Simulation summary

| Crystal | Space group | Functional | Atomic volume [Å3/atom] | experiment |
|---|---|---|---|---|
| Mg4Rh2Te7 | P63/mmc | r2SCAN meta-GGA | 24.7 | - |
| AgSnF6 | P-1 | r2SCAN meta-GGA | 14.5 | volume = 14.73 Å³/atom (diffraction) |